DFT results

[LDA] cubic NbO₃Pb (space group Pm3̄m), Al incorporated on the Pb sublattice, site fraction 1/8 (remark: doubtful: it includes the strain energy of another functional's geometry): substitution energy E_sub = 0.25 eV
[r2SCAN] rhombohedral Cu₄Pt (space group R3̄m), (101̄1) slab, t_film = 6.8 Å: workfunction = 4.75 eV
[r2SCAN] monoclinic Ge₄Se₂SnTe₃ (space group Cm), neutral Ge-on-Se antisite (site 2 of 2), 30-atom simulation cell: mean outward displacement of first-shell atoms from the defect site = -0.153 Å, greatest distance moved by any host atom = 0.238 Å
[PBEsol] AlP, (110) film, about 10 Å thick, with As for the outermost P: average nearest-neighbour interatomic distance = 2.361 Å, distance between the outermost atomic planes = 8.386 Å, first-neighbor distance from a substitutional site to the film's host atoms = 2.397 Å
[PBE] orthorhombic Ge₂Si₄W₃ (space group Fmm2), (100) slab, t_film = 4.6 Å (remark: doubtful: it includes the strain energy of another functional's geometry): E_surf = 1.89 J/m²
[PBEsol] rhombohedral In₂N₅Sc₃ (space group R3̄m), neutral Sc vacancy (site 1 of 2), 30-atom simulation cell (remark: doubtful: the moment doesn't fit the electron count, so bands are partly filled on this k-mesh): net spin magnetic moment per cell = 1.258 μB, largest on-site spin moment = 0.243 μB
[r2SCAN+rVV10] trigonal Ge₂S₅SbSc (space group P3m1), atomically thin sheet, thickness of 2 layers: average nearest-neighbour interatomic distance = 2.626 Å, distance between the outermost atomic planes = 27.84 Å, average spacing between adjacent layers = 15.44 Å
[PBE] hexagonal Mo₂N₅TaW₂ (space group P6̄m2), neutral Ta vacancy, 40-atom simulation cell: density of states within about 0.4 eV of the Fermi energy = 0.483 states/eV per atom
[PBE] CsCl-type AgSc, (110) slab, t_film = 4.9 Å: calculated band gap = 0.00 eV
[optB86b-vdW] molybdenum, (110) slab, t_film = 20.1 Å: density of states within about 0.2 eV of the Fermi energy = 0.779 states/eV per atom
[PBE+D3(BJ)] monoclinic Mo₄S₃Se₂Te₃ (space group Cm), P incorporated on the Se sublattice (site 1 of 2), 12.5% P-doped: a-axis lattice constant = 26.08 Å, b lattice parameter = 3.315 Å, c = 5.688 Å, average nearest-neighbor distance at the 3-coordinate dopant site = 2.445 Å, change in cell volume per atom = -1.359 %
[PBEsol] orthorhombic Al₂In₄N₈ScY (space group Fmm2) (remark: doubtful: it includes the strain energy of another functional's geometry): energy relative to the composition-weighted average of ScIn₂AlN₄ and YIn₂AlN₄ in their Pmm2 forms = 2.168 meV per atom
[PBEsol] half-Heusler YNiBi (space group F-43m): a-axis lattice constant = 6.385 Å; vs observed: a = 6.41 Å (half-Heusler (MgAgAs type), single crystal, X-ray diffraction)
[PBE] orthorhombic BNa₂O₃Rb (space group Pmmn), Si incorporated on the B sublattice, site fraction 1/4: net spin magnetic moment per cell = 1 μB, largest on-site spin moment = 0.145 μB
[PBEsol] alpha-sodium metaaluminate (space group R3̄m), Ga incorporated on the Al sublattice, site fraction 1/16: substitution energy E_sub = 2.91 eV
[HSE06] rock-salt tin(II) selenide, (001) slab, t_film = 6.0 Å: calculated Eg (direct) = 1.466 eV; vs observed: bulk SnSe (Pnma): smallest direct gap = 1.3 eV
[r2SCAN+SOC] antifluorite Mg2Sn (space group Fm-3m), neutral Mg vacancy, 24-atom cell, Mg-rich (remark: doubtful: it includes the strain energy of another functional's geometry): ΔEf = 1.38 eV
[PW91] trigonal CGe₄Sn (space group P3m1), (112̄0) slab, t_film = 7.7 Å (remark: doubtful: it includes the strain energy of another functional's geometry): E_surf = 0.31 J/m²
[HSE06@PBE] monoclinic PtS₄Sn (space group P2/m), atomically thin sheet, number of layers: 1: conduction band minimum below the vacuum level = 4.63 eV
[PBEsol] Co2HfSi2 (space group I4/mmm), (100) surface, 7.4 Å film: E_surf = 2.89 J/m²
[PET-OMat-S (machine-learned potential)] monoclinic MoNi₄Ti (space group C2/m): ΔHf = -0.25 eV per atom
[PBE0] tetragonal HfO₄Zr (space group P4̄m2), Ta incorporated on the Hf sublattice, site fraction 1/4: calculated largest gap near EF = 4.240 eV, calculated E_gap (HOMO-LUMO) = 1.706 eV, net spin magnetic moment per cell = 0.996 μB, largest on-site spin moment = 0.717 μB
[PBEsol] monoclinic C₃Ge₃Pb₂Si₄ (space group Cm): mean separation ⟨d⟩ between lead and its 2 closest neighbors = 2.772 Å
[LDA] trigonal AgAu₃In (space group P3m1): density of states within about 0.4 eV of the Fermi energy = 0.307 states/eV per atom
[PET-MAD-S 1.6 (machine-learned potential)] ZrN (space group I4/mmm), neutral H interstitial, under -0.75% of biaxial strain in the (001) plane, 32-atom cell, Zr-rich: ΔEf = 1.30 eV
[r2SCAN] tetragonal C₅Hf₂Ta₃ (space group I4/mmm), O incorporated on the C sublattice (next to 6 Ta), 4% O-doped: density of states within about 0.4 eV of the Fermi energy = 0.245 states/eV per atom
[HSE06] CdIn4As4S (space group R3m), (11-20) surface, 4.3 Å film: calculated Eg (direct) = 2.158 eV
[PBEsol] rutile vanadium(IV) oxide (space group P4₂/mnm), (100) slab, t_film = 9.1 Å: density of states within about 0.2 eV of the Fermi energy = 0.415 states/eV per atom, spin polarization near EF = 87.23 %, largest on-site spin moment = 1.338 μB
[r2SCAN+rVV10] Hf2ZrSSe5 (space group Cm) (remark: doubtful: it includes the strain energy of another functional's geometry): ΔHf = -1.61 eV per atom
[r2SCAN] monoclinic CoNiSi₄ (space group C2/m), (100) slab, t_film = 6.2 Å: workfunction = 5.16 eV
[HSE06@PBE] orthorhombic CdNa₄S₄Zn (space group I222), (001) slab, t_film = 10.9 Å: calculated band gap = 3.14 eV
[r2SCAN] orthorhombic chromium monoarsenide, (010) slab, t_film = 3.6 Å: magnetic moment per atom = 1.50 μ_B/atom